Sn$_{3}$Si$_{2}$ (space group R$\bar{3}$m); r²SCAN; lattice constant a: 4.327 Å; lattice parameter c: 53.12 Å; crystallographic density D$_{x}$: 4.769 g cm⁻³; average nearest-neighbour interatomic distance: 2.560 Å; min. Si–1NN distance: 2.349 Å; distance from silicon to the furthest atom in its first coordination sphere: 2.636 Å
In2Se (space group C2/m), on the lattice of In2Te; GGA-PBEsol; average nearest-neighbour interatomic distance: 2.860 Å; ⟨d⟩ from the Se site to its 5 NNs: 2.938 Å
silicon tetrafluoride (space group C2/c); HSE06+D3 (remark: doubtful: two programs disagree under rVV10); reciprocal of the direction-averaged inverse hole effective mass: 7.425 m0
zinc tungstate (space group P2/c), 20 GPa; GGA-PBEsol; average volume per atom: 9.9 Å3/atom [observed: ZnWO4 (P2/c) at ambient pressure: volume 11.03 Å³/atom (diffraction)]
Cu2ZnSnS3Se (space group Cc), +2% biaxial strain in the (001) plane; GGA-PBEsol; average volume per atom: 20.7 Å3/atom
CH6N3O4Re (space group P-1), at 2 GPa; HSE06+D3(BJ); calculated bandgap energy: 4.63 eV
Fe2SmC2 (space group I4/mmm), (100) plane strained biaxially by +1.5%; GGA-PBEsol; lattice parameter c: 10.02 Å; crystallographic density D$_{x}$: 8.061 g cm⁻³; average nearest-neighbour interatomic distance: 2.104 Å; min. Fe–1NN distance: 1.893 Å; distance from iron to the furthest atom in its first coordination sphere: 1.918 Å; lattice strain Δd/d$_{0}$ of the (100) planes: -0.754 %
Ru$_{3}$Ag$_{2}$Co$_{2}$ (space group Cm); HSEsol (remark: doubtful: it relaxed to a cell whose proportions differ from the given one's by over 8%); total magnetic moment per atom: 1.23 μ_B/atom
NbHf$_{2}$Si$_{2}$Ge (space group Cmmm); optB88-vdW; calculated bandgap energy: 0.00 eV
Ni$_{3}$CoRu$_{4}$ (space group Imm2), 10 GPa; BEEF-vdW; total magnetic moment per atom: 0.14 μ_B/atom
Zn$_{6}$Hg$_{2}$S$_{7}$Se (space group P3m1); WC (remark: doubtful: it includes the strain energy of another functional's geometry); formation energy: -0.64 eV atom⁻¹
Al$_{8}$Cu$_{3}$Ti (space group C222), 12 GPa; r²SCAN; average volume per atom: 14.0 Å3/atom
Cu$_{4}$Mg$_{2}$CaSr (space group P4/mmm); r²SCAN; average volume per atom: 19.7 Å3/atom
Ge$_{10}$Sn$_{3}$SiC$_{2}$ (space group Cm); r²SCAN; average volume per atom: 21.5 Å3/atom
Fe$_{5}$Ti (space group F$\bar{4}$3m); GGA-PBEsol; density of electronic states g(E) within roughly 0.2 eV on either side of the Fermi level: 1.078 states/eV per atom; spin polarization near E$_{F}$: -26.93 %; G$_{Hill}$: 96.93 GPa; E$_{Hill}$: 248.1 GPa; stiffness matrix element C11: 289.2 GPa; stiffness matrix element C12: 137.1 GPa
Pt$_{5}$Mo (space group P4/mmm); PET-OMat-S (machine-learned potential); G$_{Hill}$: 81.87 GPa; E$_{Hill}$: 220.8 GPa; stiffness matrix element C11: 392.1 GPa; stiffness matrix element C12: 137.9 GPa; stiffness matrix element C13: 197.6 GPa; stiffness matrix element C33: 331.8 GPa
RhLi7 (space group Fm-3m); HSE; density of electronic states g(E) within roughly 0.2 eV on either side of the Fermi level: 0.320 states/eV per atom
Co$_{2}$Sr$_{2}$O$_{5}$ (space group P4/mmm); r²SCAN; density of electronic states g(E) within roughly 0.2 eV on either side of the Fermi level: 0.706 states/eV per atom; spin polarization near E$_{F}$: -77.06 %; maximum local spin moment: 2.619 μB [observed: SrCoO2.5 (Ima2): ordered moment 3.12 μB (for Co, give or take 0.13, the larger of two, on the octahedral site, at 10 K, by neutron diffraction, on a powder)]
WFe3Si2 (space group P4/mmm), at 3 GPa; GGA-PBEsol; average volume per atom: 11.0 Å3/atom
W2FeB2 (space group P4/mbm); WC; density of electronic states g(E) within roughly 0.2 eV on either side of the Fermi level: 0.488 states/eV per atom; spin polarization near E$_{F}$: -42.31 %; maximum local spin moment: 1.514 μB
C$_{9}$H$_{7}$N$_{5}$ (space group P$\bar{1}$), 1.5 GPa; r2SCAN+D3(BJ)-ATM; conduction-band effective mass: 2.46 m0
SnNi$_{2}$Cu (space group P4/mmm); TASK; density of electronic states g(E) within roughly 0.2 eV on either side of the Fermi level: 0.455 states/eV per atom; average v$_{F}$: 5.642 10⁵ m/s
Au$_{2}$CaBaAs$_{2}$ (space group P$\bar{3}$m1); DFT-LDA (remark: doubtful: it includes the strain energy of another functional's geometry); formation energy: -0.92 eV atom⁻¹
Al$_{2}$B$_{6}$N$_{5}$P$_{3}$ (space group P3m1), +2% axial strain along [1$\bar{1}$00] at fixed cross-section; TM; calculated bandgap energy: 0.22 eV